First-principles data

* tetragonal Ga$_4$Al$_2$P$_3$Bi$_3$ (P$\bar{4}$m2): SevenNet-0 (machine-learned potential) (remark: doubtful: it relaxed to a cell whose proportions differ from the given one's by over 8%) volume per atom 26.5 A^3/atom
* cubic Co$_3$Au (Pm$\bar{3}$m), [111] axis strained uniaxially by +1.5%: EAM (force field) volume per atom 12.7 A^3/atom
* cubic diamond (carbon), -1.5% equibiaxial strain in (001): GFN1-xTB (tight binding) volume per atom 5.4 A^3/atom [experimental value: unstrained C (Fd-3m): volume = 5.67 Å³/atom (diffraction)]
* CoNi6Cu (P4/mmm), +1.6% uniaxial strain along [001]: EAM (force field) volume per atom 11.1 A^3/atom
* zinc-blende GaN (F-43m), at 4 GPa: DFT (PBE) volume per atom 11.5 A^3/atom [experimental value: GaN (P63mc) at ambient pressure: volume = 11.52 Å³/atom (diffraction)]
* Sn2PtS5Se (P3m1), -1% uniaxial strain along [0001]: PET-OMat-S+D3(BJ) (machine-learned potential) volume per atom 20.9 A^3/atom
* rhombohedral BAlSb$_2$ (R3m): PET-OMAD-S (machine-learned potential) volume per atom 23.1 A^3/atom
* tetragonal ordered Ga$_{0.875}$Al$_{0.125}$P (P$\bar{4}$m2), +1.2% equibiaxial strain in (001): MACE-MPA-0 (machine-learned potential) volume per atom 21.1 A^3/atom
* Cs3Bi (Fm-3m): SevenNet-l3i5 (machine-learned potential) volume per atom 53.1 A^3/atom
* tetragonal Ba$_2$HfPbO$_6$ (P4/mmm), [001] axis strained uniaxially by +2.4%: PET-OMAD-S+D3(BJ) (machine-learned potential) volume per atom 14.9 A^3/atom
* MgGeF4 (Pmn21): rev-vdW-DF2 volume per atom 11.9 A^3/atom
* MgPb2TeO6 (Fm-3m): SevenNet-l3i5 (machine-learned potential) volume per atom 13.2 A^3/atom [experimental value: volume = 12.72 Å³/atom (diffraction)]
* orthorhombic SnWO$_5$ (Amm2): DFT (PBEsol) volume per atom 14.0 A^3/atom
* trigonal WTaS$_3$Te (P3m1): PBE+D3(BJ) volume per atom 19.1 A^3/atom
* rhombohedral MgScAlO$_4$ (R3m), under 2 GPa: PET-OMAD-S (machine-learned potential) volume per atom 10.6 A^3/atom
* tetragonal BaSr$_2$Ti$_3$O$_9$ (P4/mmm), [110] axis strained uniaxially by +1.5%: rigid-ion Morse (force field) volume per atom 12.4 A^3/atom